Mo3ZrN4 (Cmmm, no. 65)
functional: PBE
D_calc: 8.530 g cm⁻³
avg. NN distance r_NN: 2.162 angstrom
a-axis length: 5.779 angstrom
b: 8.686 angstrom
c: 3.375 angstrom
average distance from the Mo site to its 6 nearest neighbors: 2.192 angstrom

PdK2Br4 (P4/mmm, no. 123)
functional: PBEsol
D_calc: 3.610 g cm⁻³
avg. NN distance r_NN: 2.702 angstrom
a-axis length: 7.345 angstrom
c: 4.299 angstrom
avg. 1NN shell distance (Br site): 2.433 angstrom
observed: density = 3.559 g/cm³, a = 7.409, c = 4.309 Å (X-ray diffraction)

MgSnO2 (P4mm, no. 99)
functional: PBE+D3(BJ)
D_calc: 4.250 g cm⁻³
avg. NN distance r_NN: 2.055 angstrom
a-axis length: 3.865 angstrom
c: 4.577 angstrom
average distance from the Mg site to its 4 nearest neighbors: 2.001 angstrom

ordered SnSe0.75S1.25 (Cm, no. 8)
functional: PBE+D3(BJ)
D_calc: 5.089 g cm⁻³
avg. NN distance r_NN: 2.620 angstrom
a-axis length: 12.92 angstrom
b: 7.466 angstrom
c: 5.901 angstrom
β (conventional cell): 90.28 °

In2NAs (R3m, no. 160)
functional: r2SCAN
D_calc: 6.153 g cm⁻³
avg. NN distance r_NN: 2.324 angstrom
a-axis length: 3.899 angstrom
c: 39.18 angstrom
average distance from the N site to its 4 nearest neighbors: 2.281 angstrom

cubic perovskite KMnF3 (Pm-3m)
functional: PBEsol
D_calc: 3.483 g cm⁻³
avg. NN distance r_NN: 2.252 angstrom
a-axis length: 4.160 angstrom
average distance from the K site to its 12 nearest neighbors: 2.942 angstrom
observed: density = 3.42 g/cm³ (perovskite), a = 4.19 Å (perovskite, cubic or pseudocubic perovskite cell)

MoHfS4 (P-6m2, no. 187)
functional: r²SCAN+D3(BJ)
D_calc: 5.603 g cm⁻³
avg. NN distance r_NN: 2.477 angstrom
a-axis length: 3.347 angstrom
c: 12.30 angstrom
average distance from the Hf site to its 6 nearest neighbors: 2.508 angstrom

ordered BeZnS1.5Se0.5 (P3m1, no. 156)
functional: PBE
D_calc: 3.715 g cm⁻³
avg. NN distance r_NN: 2.208 angstrom
a-axis length: 3.698 angstrom
c: 12.23 angstrom
average distance from the Be site to its 4 nearest neighbors: 2.198 angstrom

pyrochlore Mn2Y2O7, +0.75% (001) biaxial strain
functional: PBEsol
D_calc: 5.497 g cm⁻³
avg. NN distance r_NN: 1.973 angstrom
smallest first-neighbour distance of yttrium: 2.140 angstrom
distance from Y to its farthest first-shell neighbor: 2.140 angstrom
strain along the (001) plane normal: -0.577 %

Hf3WO8 (Cmmm, no. 65)
functional: PBE
D_calc: 9.345 g cm⁻³
avg. NN distance r_NN: 2.054 angstrom
a-axis length: 6.843 angstrom
b: 6.926 angstrom
c: 6.353 angstrom
average distance from the Hf site to its 6 nearest neighbors: 2.106 angstrom

VMo2WTe8 (Pmm2, no. 25)
functional: rev-vdW-DF2
D_calc: 7.963 g cm⁻³
avg. NN distance r_NN: 2.712 angstrom
a-axis length: 3.549 angstrom
b: 13.83 angstrom
c: 6.150 angstrom
average distance from the Te site to its 3 nearest neighbors: 2.723 angstrom

L12 In3Sc
functional: PBE
D_calc: 6.905 g cm⁻³
avg. NN distance r_NN: 3.211 angstrom
a-axis length: 4.541 angstrom
average distance from the In site to its 12 nearest neighbors: 3.211 angstrom
observed: a = 4.477 Å (Cu3Au type)

CuLi2As (Fm-3m, no. 225)
functional: LDA
D_calc: 5.106 g cm⁻³
avg. NN distance r_NN: 2.525 angstrom
a-axis length: 5.830 angstrom
average distance from the Cu site to its 8 nearest neighbors: 2.525 angstrom

rock-salt WC
functional: PBE
D_calc: 15.44 g cm⁻³
avg. NN distance r_NN: 2.192 angstrom
a-axis length: 4.384 angstrom
average distance from the W site to its 6 nearest neighbors: 2.192 angstrom
observed: a = 4.25 Å (β, B1 (rock-salt), spark-prepared under oil); WC (P-6m2): density = 15.7 g/cm³ (pore-free)

ZrSi3N4 (R-3m, no. 166)
functional: PBE
D_calc: 5.046 g cm⁻³
avg. NN distance r_NN: 1.991 angstrom
a-axis length: 2.902 angstrom
c: 31.35 angstrom
average distance from the Si site to its 6 nearest neighbors: 2.025 angstrom

Mg6S4SeTe (P3m1, no. 156)
functional: PBEsol
D_calc: 2.692 g cm⁻³
avg. NN distance r_NN: 2.482 angstrom
a-axis length: 4.114 angstrom
c: 20.23 angstrom
average distance from the Mg site to its 4 nearest neighbors: 2.527 angstrom

B2 TaRu (Pm-3m)
functional: PBE
D_calc: 14.65 g cm⁻³
avg. NN distance r_NN: 2.749 angstrom
a-axis length: 3.174 angstrom
average distance from the Ta site to its 8 nearest neighbors: 2.749 angstrom
observed: a = 3.187 Å (diffraction); TaRu (L1_0, P4/mmm): density = 14.83 g/cm³

rock-salt InN (Fm-3m, no. 225)
functional: PBE
D_calc: 8.199 g cm⁻³
avg. NN distance r_NN: 2.354 angstrom
a-axis length: 4.708 angstrom
average distance from the N site to its 8 nearest neighbors: 2.598 angstrom
observed: InN (wurtzite, P63mc): density = 6.88 g/cm³ (300 K)

CdSrF4 (P4/nmm, no. 129)
functional: PBEsol
D_calc: 5.319 g cm⁻³
avg. NN distance r_NN: 2.396 angstrom
a-axis length: 3.928 angstrom
c: 11.17 angstrom
average distance from the Cd site to its 8 nearest neighbors: 2.366 angstrom

Mn2FePd3 (Cmmm)
functional: LDA
remark: doubtful
D_calc: 10.47 g cm⁻³
avg. NN distance r_NN: 2.576 angstrom
a-axis length: 3.709 angstrom
b: 11.30 angstrom
c: 3.671 angstrom
average distance from the Pd site to its 12 nearest neighbors: 2.628 angstrom

SnSi5 (P3m1, no. 156)
functional: PBE
D_calc: 3.151 g cm⁻³
avg. NN distance r_NN: 2.401 angstrom
a-axis length: 4.001 angstrom
c: 9.850 angstrom
average distance from the Sn site to its 4 nearest neighbors: 2.550 angstrom

CaH12O6I2 (P321, no. 150)
functional: PBEsol
D_calc: 2.707 g cm⁻³
avg. NN distance r_NN: 1.208 angstrom
a-axis length: 8.370 angstrom
c: 4.064 angstrom
average distance from the I site to its 6 nearest neighbors: 2.532 angstrom
observed: density = 2.55 g/cm³ (298 K), a = 8.4, c = 4.26 Å (J1_3 type)

ScGe2InTe5 (P3m1, no. 156)
functional: rev-vdW-DF2
D_calc: 6.005 g cm⁻³
avg. NN distance r_NN: 2.913 angstrom
a-axis length: 4.209 angstrom
c: 17.00 angstrom
average distance from the In site to its 6 nearest neighbors: 3.041 angstrom

B3 BeS
functional: PBE
D_calc: 2.355 g cm⁻³
avg. NN distance r_NN: 2.111 angstrom
a-axis length: 4.875 angstrom
average distance from the Be site to its 4 nearest neighbors: 2.111 angstrom
observed: density = 2.37 g/cm³ (cubic, theoretical density), a = 4.86 Å (sphalerite, powder)

As2Sb2SeTe5 (Cm)
functional: PBEsol
D_calc: 6.472 g cm⁻³
avg. NN distance r_NN: 2.832 angstrom
a-axis length: 19.46 angstrom
b: 4.122 angstrom
c: 7.165 angstrom
β (conventional cell): 97.51 °

ordered CdSe0.5Te0.5 (P-4m2, no. 115)
functional: PBEsol
D_calc: 5.749 g cm⁻³
avg. NN distance r_NN: 2.695 angstrom
a-axis length: 4.459 angstrom
c: 6.268 angstrom
minimum distance from Cd to any other atom: 2.664 angstrom

TaAlBa2O6 (P4/mmm, no. 123)
functional: PBEsol
D_calc: 7.561 g cm⁻³
avg. NN distance r_NN: 2.127 angstrom
a-axis length: 3.992 angstrom
c: 7.974 angstrom
average distance from the Al site to its 6 nearest neighbors: 2.002 angstrom

AlN (P-6m2, no. 187)
functional: rev-vdW-DF2
D_calc: 2.864 g cm⁻³
avg. NN distance r_NN: 1.819 angstrom
a-axis length: 3.150 angstrom
c: 5.531 angstrom
average distance from the Al site to its 3 nearest neighbors: 1.819 angstrom
observed: AlN (phase not stated): density = 3.26 g/cm³ (298 K, hexagonal)

TlAsF6 (R-3)
functional: PBE
D_calc: 4.217 g cm⁻³
avg. NN distance r_NN: 1.932 angstrom
average distance from the Tl site to its 6 nearest neighbors: 2.927 angstrom

L12 PtNi3, +1.5% (001) biaxial strain
functional: PBE
D_calc: 12.48 g cm⁻³
avg. NN distance r_NN: 2.581 angstrom
smallest first-neighbour distance of nickel: 2.581 angstrom
distance from Ni to its farthest first-shell neighbor: 2.623 angstrom
strain along the (001) plane normal: -1.730 %

Cu
functional: r2SCAN
D_calc: 9.220 g cm⁻³
avg. NN distance r_NN: 2.530 angstrom
a-axis length: 3.577 angstrom
average distance from the Cu site to its 12 nearest neighbors: 2.530 angstrom
observed: density = 8.9 g/cm³ (fcc, 298 K), a = 3.615 Å (face-centered cubic, 300 K)

B2 NiAl (Pm-3m)
functional: PBEsol
D_calc: 6.074 g cm⁻³
avg. NN distance r_NN: 2.478 angstrom
a-axis length: 2.861 angstrom
average distance from the Ni site to its 8 nearest neighbors: 2.478 angstrom
observed: density = 5.86 g/cm³, a = 2.887 Å (298 K)